Simulation summary

r²SCAN+DMFT at 600 K with a fixed double counting gives FePdAu$_{2}$ [P4/mmm] (double counting: fixed, bands: r2scan, kelvin: 600) a magnetic-ion contribution to the states at the poorer edge of the DMFT gap (0 if there is no gap or a wide band sets it) of 0.00 % and a mean long-time local moment on iron in dynamical mean-field theory of 2.84 μ_B.
r²SCAN gives MnCoNiAl [Pmmm] an elastic shear modulus of 107 GPa and a Young modulus of 266 GPa.
r²SCAN gives AlMo3O6 [R-3] an E$_{f}$ of -2.19 eV per atom.
r²SCAN gives FeSc$_{2}$S$_{4}$ [Fd-3m] a mean atomic volume of 20.7 Å³ per atom. In the lab, it shows a volume of 20.68 Å³/atom (diffraction).